Calculated properties

Compound, Space group, Case, Method, Result, observed
Sb₃ZnZr₅, P6₃/mcm, -, r2SCAN+rVV10, ΔEf -0.84 eV per atom, -
NaO₂V, I4₁/a, -, r2SCAN+U, maximum spin polarization of the current over all directions 0.0 %; maximum altermagnetic splitting ΔE_max 0.00 eV; average AM spin splitting 0.000 eV; altermagnetic (AM) stabilisation energy ΔE = min(E_non-AM) − min(EAM) -1.3 meV per magnetic atom, -
LuAP (AlLuO₃), -, -, r2SCAN+D3, density ρ 8.45 g/cm^3; E_compound − E_competing phases -6 meV/atom, "density 8.34 g/cm³ (perovskite, single crystal)"
BaGeO3, Cmcm, -, HSE06 hybrid DFT, calculated minimum direct band gap 5.09 eV; density ρ 4.95 g/cm^3, BaGeO3 (hexagonal): density 4.73 g/cm³
Cl₆Fe₂ORb₂, R-3m, -, r2SCAN+U, cell volume per atom 35.1 Å3/atom, -
Li2Fe4S7, P1, -, DFT (PBEsol), total magnetic moment per atom 0.00 μ_B/atom, -
Li2PtS3, C2/m, -, r2SCAN+rVV10, ΔEf -0.93 eV per atom, -
LuOs₂, P6₃/mmc, spin-paired calculation, r2SCAN meta-GGA, calculated VBM–CBM gap 0.00 eV, "LuOs2 (P63/mmc): band gap 0 eV (a metal, no gap)"
Ce2OBr, I-4m2, -, HSE06 hybrid DFT, calculated VBM–CBM gap 0.00 eV, -
Cs2Pd3Se4, Fmmm, -, HSEsol, calculated VBM–CBM gap 1.83 eV, -
perovskite F₃KNi, -, -, r2SCAN meta-GGA, B0 86 GPa, "bulk modulus 85.07 GPa (cubic perovskite, 298 K, adiabatic, from single-crystal elastic constants, ultrasonic pulse)"
Al₃Ni₄Si₂, R-3m, -, r2SCAN meta-GGA, ΔEf -0.56 eV per atom, -
antifluorite Mg2Ge, Fm-3m, -, r2SCAN meta-GGA, cell volume per atom 21.5 Å3/atom, -
BiKO₃, R-3, -, DFT (PBE), cell volume per atom 17.9 Å3/atom, -
HfMnO₃, R32, -, r2SCAN meta-GGA, ΔEf -2.98 eV per atom, -
AgBaCuTe₂, P3m1, -, HSE06 hybrid DFT, calculated VBM–CBM gap 1.77 eV, -